We ran HSE06@PBE on AgHF₂ (silver bifluoride) [R3̄m, No. 166] (on the lattice of NaHF2) and found that its theoretical minimum vertical band gap is 3.285 eV.
We ran DFT (PBE) on MgTe (magnesium telluride) [P6₃mc, No. 186] and found that its electron band mass is 0.17 mₑ.
When WMoN2 [Pmm2] (-2% uniaxial strain along [100]) is calculated with r2SCAN meta-GGA, the longest N bond length in the first coordination shell is 2.241 Å and the strain averaged over the two transverse directions is 0.447 %.
We ran PET-OMat-S (machine-learned potential) on IrTe2 [P-3m1] (remark: doubtful: it includes the strain energy of another functional's geometry) and found that its ΔE relative to the pyrite structure is -28.16 meV per atom.
When CoNiAl₂ [P4/mmm, No. 123] (-1.2% biaxial strain in the (110) plane) is calculated with DFT (PBEsol), the magnetization M is 0.1 μ_B/atom.
When CdPbSe₂ [R3̄m, No. 166] is calculated with DFT-LDA, the frequency of the lowest Γ-point optical mode (negative values denote imaginary frequencies) is 68.95 cm⁻¹.
We ran PET-OMat-S+D3(BJ) (machine-learned potential) on CuPt-ordered In₀.₅Ga₀.₅P [R3m, No. 160] and found that its frequency of the lowest Γ-point optical mode (negative values denote imaginary frequencies) is 53.34 cm⁻¹.
We ran DFT (PBEsol) on PdPtNi [P3m1, No. 156] and found that its theoretical band gap E_g is 0.0 eV.
When B5P4Sb [Imm2] is calculated with DFT (PBE), the formation enthalpy is -0.2 eV per atom.
We ran SevenNet-l3i5 (machine-learned potential) on alpha-nickel(II) sulfide (-1% uniaxial strain along [1-100]) and found that its volume is 13 A^3/atom. Experimentally, unstrained NiS (P63/mmc) has a volume of 13.60 Å³/atom (diffraction).
When Fe₃RhN [Pm3̄m, No. 221] (-0.8% biaxial strain in the (111) plane) is calculated with DFT (PBE), the density of states N(E) averaged over approximately E_F ± 0.2 eV is 1.189 states/eV per atom, the spin polarisation near the Fermi level is -5.12 % and the largest atomic spin magnetic moment is 2.085 μB.
We ran DFT (PBE) on hausmannite (trimanganese tetraoxide) (-1.5% uniaxial strain along [001]) (remark: not the ground state) and found that its volume is 12 A^3/atom. Experimentally, unstrained Mn3O4 (I41/amd) has a volume of 11.25 Å³/atom (295 K, diffraction).
We ran AM05 on Ga3As2Sb [I-4m2] and found that its frequency of the lowest Γ-point optical mode (negative values denote imaginary frequencies) is 55.28 cm⁻¹.
We ran PBE+D3 on CdZn2Se3 [P3m1] and found that its theoretical band gap E_g is 0.7 eV.
When Cs₆OCl₄ [R3̄c, No. 167] is calculated with SevenNet-0 (machine-learned potential), the volume is 41 A^3/atom. Measurements on it find a volume of 38.18 Å³/atom (diffraction).
We ran HSE06 hybrid DFT on an ultrathin sheet of HfS₃ (hafnium trisulfide) (+2.4% biaxial strain in its plane) and found that its theoretical band gap E_g is 2.1 eV.